Simulation summary

Calculations on CoGaS3 (P-3m1, No. 164) with r²SCAN+rVV10 yield a density of 4.23 g cm⁻³ and a cohesive energy Ec of 4.04 eV per atom.
Calculations on a Li3Zn4NbSe4S4(1 1 0) slab (P-4, No. 81) with r2SCAN meta-GGA yield a surface formation energy of 0.56 J m⁻².
Calculations on InSn4Te2 (R-3m, No. 166) (spin polarisation off) with r2SCAN meta-GGA yield an E_form of -0.18 eV per atom.
With r2SCAN meta-GGA, we obtain for CoIr2Zn (P-6m2, No. 187) a shear modulus G of 132 GPa and an E of 338 GPa.
Calculations on AgGaTe2 (P-4m2, No. 115) with r²SCAN+rVV10 yield a shear modulus G of 16 GPa and an E of 44 GPa.
With r2SCAN meta-GGA, we obtain for Na2SrC3 (I4/mmm, No. 139) a net magnetization of 0.00 μB per atom.
With r2SCAN meta-GGA, we obtain for a neutral iron vacancy defect in MgFe2Ir4Al (P4/mmm, No. 123) (Fe-rich conditions) an E_f of 2.83 eV.
Calculations on a Cd14GeTe16(1 1 1) slab (P-42m, No. 111) with r²SCAN+rVV10 (remark: may be polar) yield a surface formation energy of 0.44 J m⁻².
Calculations on Sn3O4F4 (P21/c, No. 14) with r²SCAN+rVV10 yield a bulk modulus of 71 GPa.
With r2SCAN meta-GGA, we obtain for a Ti6O2N(10-11) slab (P-31m, No. 162) a surface formation energy of 2.17 J m⁻².
With r2SCAN meta-GGA, we obtain for a dilute Cu solute in MoCr2 (Fd-3m) a dissolution energy of copper of 0.18 eV, a heat of solution of copper at its solubility limit of 0.18 eV, a misfit volume of Cu of -0.4 Å³ and an enthalpy of solution at saturation relative to that from the pure element of 0.00 eV.
With r²SCAN+rVV10, we obtain for TiTaN3 (C2/m, No. 12) an E_form of -1.35 eV per atom.
With r²SCAN+rVV10, we obtain for WZnAl2 (I4/mmm, No. 139) a bulk modulus of 168 GPa.
Calculations on CuGa5S8 (P-4, No. 81) with r2SCAN meta-GGA yield a calculated energy band gap of 1.23 eV. Measurements on CuGa5S8 (amorphous) find a band gap of 2.0 eV (film, spray-pyrolysed).
With r2SCAN meta-GGA, we obtain for KAlTe2 (I-42d) an average volume per atom of 36.4 Å³ per atom.
With HSE06 hybrid DFT, we obtain for PdSe (P42/mbc, No. 135) a calculated Eg (direct) of 1.03 eV and a density of 7.73 g cm⁻³. In the lab, PdSe (P42/m) shows a density of 7.8 g/cm³.
Calculations on a Mg8Hg4Ti8O11(0001) slab (R-3m, No. 166) with r2SCAN meta-GGA (remark: on (0001), next to Hg) yield a dissociation barrier of adsorbed H2 (r2SCAN) of 1.64 eV, a r2SCAN activation energy for H2 dissociation from the gas phase of 1.56 eV, an adsorption energy ΔE_ads of H2 dissociated into neighboring fragments, calculated with r2SCAN of 0.89 eV and a r2SCAN transition-state energy for H2 dissociation of 1.56 eV.
With r²SCAN+rVV10, we obtain for Tl2S (P63/mmc) an area-averaged γ of the equilibrium crystal shape (ECS) of 0.29 J m⁻², an area fraction of the dominant facet family in the Wulff shape of 43 %, a flatness of the equilibrium crystal habit of 2.3, an equilibrium crystal shape (ECS) elongation of 1, a sphericity of the Wulff shape of 0.85 and an energy of formation of a 5 nm nanocrystal of -0.325 eV per atom.
Calculations on Nd2O3 (P-3m1) with HSE06 hybrid DFT (remark: 4f levels left out) yield a calculated Eg (direct) of 5.67 eV and a calculated fundamental gap including spin–orbit effects of 5.25 eV. In the lab, Nd2O3 (P-3m1) shows a band gap of 4.8 eV (optical spectra). In the lab, Nd2O3 (C-form, Ia-3) shows an optical gap of 4.0 eV (film, 298 K, UV absorption edge).
Calculations on VNi3 (Pmmn, No. 59) with r2SCAN meta-GGA yield a density of 8.68 g cm⁻³, a ΔE vs. competing phases of 6 meV atom⁻¹, a cohesive energy Ec of 4.88 eV per atom and a DOS at the Fermi level of 0.79 per eV per atom.
With r²SCAN+U+rVV10, we obtain for CuMg2O3 (P21/c) a calculated Eg (direct) of 2.15 eV.
Calculations on W2TeSe3 (P-6m2) with r²SCAN+rVV10 yield a shear modulus G of 33 GPa and an E of 80 GPa.
With r2SCAN meta-GGA, we obtain for Ba12Br5F19 (P-62m) a bulk modulus of 54 GPa.
With r²SCAN+rVV10, we obtain for Mg2PdO4 (Imma, No. 74) a calculated energy band gap of 1.05 eV.